1. h-BN in P63/mmc: r²SCAN+rVV10 cell volume per atom 9 Å³/atom; vs experimental value: volume 9.04 Å³/atom (diffraction)
2. SrB2C2 in I4/mcm: DFT (r2SCAN) computed energy band gap 0.6 eV
3. ferroelectric sodium nitrite: DFT-PBEsol cell volume per atom 13 Å³/atom; vs experimental value: volume 13.00 Å³/atom (30 K, diffraction)
4. Ti5TaSb2 in P-4m2: DFT (r2SCAN) cell volume per atom 18 Å³/atom